PBE+D3(BJ) run on monoclinic arsenic telluride [No. 12], 2D slab, 2 monolayers finished: theoretical energy band gap = 0.56 eV; vs lab value: bulk As2Te3 (monoclinic, C2/m): band gap = 1.0 eV (0 K)
r2SCAN+D3(BJ) run on trigonal ordered In0.5Ga0.5Se [No. 156], 2D slab, 4 monolayers finished: electron band mass = 0.16 m_e
PBE+D4 run on fluorite-type Al2Cu, (110) face, 12.2-Å-thick slab finished: theoretical energy band gap = 0.00 eV; vs lab value: bulk Al2Cu (Al2Cu type, I4/mcm): band gap = 0 eV (a metal, no gap)
r2SCAN+D3(BJ) run on orthorhombic ordered NbW0.5Mo0.5S4 [No. 25] finished: near-Fermi-level density of states (DOS, window half-width ≈ 0.4 eV) = 0.460 states/eV per atom
rev-vdW-DF2 run on 2H-WTe2 [P63/mmc], sheet, 2 layers finished: ionization potential (IP) = 4.83 eV
r2SCAN+D3(BJ)-ATM run on cubic SrHg [No. 221], In substituting for Hg (In(Hg)), 1/16 substitution finished: near-Fermi-level density of states (DOS, window half-width ≈ 0.4 eV) = 0.631 states/eV per atom
r²SCAN run on monoclinic W4Mo2Ir3Ag3 [No. 6] finished: lattice parameter along the a axis = 4.944 Å, b lattice parameter = 4.508 Å, length of lattice vector c = 8.317 Å
PBE run on monoclinic Pb2SnS2Se [No. 8] (remark: without LO-TO splitting) finished: highest Γ-point phonon frequency = 224 cm⁻¹
PBEsol run on rock-salt rubidium fluoride finished: atomic volume = 22.1 Å³ per atom; vs lab value: volume = 22.43 Å³/atom (diffraction)
PBE run on TiPdSi2 [Pmn21], (100) surface, 9.8 Å film finished: near-Fermi-level density of states (DOS, window half-width ≈ 0.2 eV) = 0.459 states/eV per atom
PW91 run on orthorhombic PbSnSSe [No. 25] finished: theoretical highest occupied to lowest unoccupied eigenvalue gap = 0.000 eV
PBE run on sodium iron arsenide, (100) slab, with a thickness of about 8 Å, orientation given in the ordered crystal's own axes finished: magnetization M = 0.42 μB per atom
r2SCAN+D4 run on orthorhombic ordered Mg0.2Zn0.8S [No. 44], (100) face, 3.8-Å-thick slab finished: theoretical energy band gap = 3.50 eV
PET-OMat-S (machine-learned potential) run on cubic ordered CoSi0.75Ge0.25 [No. 229] finished: Voigt–Reuss–Hill shear modulus = 35.23 GPa, E_Hill = 99.46 GPa, max. Γ phonon freq. (computed cell) = 305.4 cm⁻¹, alloy formation enthalpy from the Pm-3m parent compounds CoSi and CoGe = 28.20 meV atom⁻¹
PBE run on Sr3GaN3 [P63/m], (0001) surface, 5.4 Å film finished: ionization potential (IP) = 3.27 eV
PBEsol run on Hf6O [P-31c] finished: near-Fermi-level density of states (DOS, window half-width ≈ 0.4 eV) = 0.601 states/eV per atom
r2SCAN+rVV10 run on monoclinic SnBiSbTe4 [No. 12] finished: ΔHf = -0.23 eV per atom
PBEsol run on tetragonal ordered Ge0.25Si0.75O2 [No. 81], Ga substituting for Si (Ga(Si)) (site 2 of 2), 1/6 substitution finished: total spin magnetic moment of the cell = 1 μ_B, largest atomic spin magnetic moment = 0.410 μ_B
PBE run on trigonal YScAlN3 [No. 156], neutral vacancy on the N sublattice (V(N)) (next to 3 Sc and 3 Y), supercell size: 24 atoms, reference: pure elements finished: formation energy = 3.85 eV
PBE run on rhombohedral LaYScAlO6 [No. 146], Ba substituting for La (Ba(La)), 1/4 substitution finished: lattice parameter along the a axis = 5.581 Å, length of lattice vector c = 13.54 Å, average nearest-neighbor distance at the 3-coordinate dopant site = 2.540 Å, per-atom volume change ΔV/V0 = 1.092 %
PBEsol run on tetragonal dimanganese arsenide [No. 129], (001) face, 12.6-Å-thick slab finished: workfunction = 3.65 eV
PBEsol run on CsCl-type cobalt monosilicide, (110) face, 9.7-Å-thick slab finished: magnetization M = 0.18 μB per atom
PET-OMat-S (machine-learned potential) run on rhombohedral TiTaSi2 [No. 166], (11-20) face, 5.4-Å-thick slab finished: E_surf = 1.79 J m⁻²
PBE run on GeSSe, 2D slab finished: lattice parameter along the a axis = 3.532 Å, b lattice parameter = 6.130 Å, avg. NN distance rNN = 2.488 Å, thickness d from the bottommost to the topmost atom = 3.094 Å, average distance from S to its 3 nearest neighbors = 2.456 Å